Calculated properties

- Al8As5Sb3 [Cm, monoclinic]: vdW-DF-cx heat of formation -0.34 eV atom⁻¹
- PbTi2SnO6 [P4/mmm, tetragonal]: PBE (remark: doubtful: it includes the strain energy of another functional's geometry) heat of formation -2.33 eV atom⁻¹
- half-Heusler LiInSn [F-43m, cubic]: PBEsol heat of formation -0.24 eV atom⁻¹
- GaIn5N6 [P-6m2]: PET-OMat-S (machine-learned potential) heat of formation 0.13 eV atom⁻¹
- PdRuSi2 [P21/m, monoclinic]: PBE heat of formation -0.60 eV atom⁻¹
- HfTiO4 [P-4m2, tetragonal]: PBE (remark: doubtful: it includes the strain energy of another functional's geometry) heat of formation -3.19 eV atom⁻¹; vs observed: HfTiO4 (orthorhombic alpha-PbO2 type, disordered, Pbcn): formation enthalpy -2034 kJ/mol, or -3.513 eV/atom (powder, 298 K, oxide-melt solution calorimetry with tabulated oxide enthalpies)
- LuVCd [Fmm2]: revPBE (remark: doubtful: it includes the strain energy of another functional's geometry) heat of formation 0.10 eV atom⁻¹
- ScAlSb2 [R3m, rhombohedral]: rSCAN (remark: doubtful: it includes the strain energy of another functional's geometry) heat of formation -0.40 eV atom⁻¹
- InGaAsSb [Pmm2, orthorhombic]: PET-MAD-S 1.6 (machine-learned potential) heat of formation -0.28 eV atom⁻¹
- Li3BiS3 [R3c, rhombohedral]: PBEsol heat of formation -0.98 eV atom⁻¹
- SiGe [P3m1]: SevenNet-l3i5 (machine-learned potential) heat of formation 0.01 eV atom⁻¹
- In3Ga3P2As4 [Pm, monoclinic]: MACE-MPA-0 (machine-learned potential) heat of formation -0.29 eV atom⁻¹
- InAgO [Cmme, orthorhombic]: PBE heat of formation -0.30 eV atom⁻¹
- GeBiSbSe4 [R3m, rhombohedral]: LDA heat of formation -0.27 eV atom⁻¹
- Ag2PbGeSe4 [I-4, tetragonal]: MACE-MPA-0 (machine-learned potential) heat of formation -0.26 eV atom⁻¹
- Sr2ZrNbO6 [P4/mmm]: r²SCAN+rVV10 heat of formation -3.36 eV atom⁻¹